First-principles data

AlMo10Re3 in P4/mmm
functional: r2SCAN
B0: 277 GPa

In2N4SnZn in I-4
functional: r2SCAN+rVV10
B0: 149 GPa

ordered Hf0.5Zr0.5Cl4 in I-4m2
functional: r2SCAN+rVV10
B0: 55 GPa

BaRu4O8 in I4/m
functional: r2SCAN
B0: 141 GPa

CdMnO2 in I-42d
functional: r2SCAN+U
B0: 113 GPa

As4Li2Na4NiW in I222
functional: r2SCAN+rVV10
B0: 44 GPa

LaFeC2 in Amm2
functional: r2SCAN
B0: 129 GPa

MnO5Ti2 in Cc
functional: r2SCAN+U
B0: 174 GPa

Ta3Al2 in Cmmm
functional: r2SCAN
B0: 176 GPa

Hf3Si in Pm-3n
functional: r2SCAN
B0: 123 GPa

AlO3Y in Pnma
functional: r2SCAN
B0: 210 GPa
expt.: bulk modulus = 192 GPa (isothermal equation of state from diffraction to 8.8 GPa)

Au3BaSr in Cmcm
functional: r2SCAN
B0: 47 GPa

ordered Hf0.2Ti0.8N in I4/m
functional: r2SCAN
B0: 285 GPa

AlLiO20Pd4Zn14 in P-42m
functional: r2SCAN
B0: 151 GPa

SnVO2 in R-3m
functional: r2SCAN
B0: 133 GPa

Cd2K2Te3 in P41212
functional: r2SCAN+rVV10
B0: 20 GPa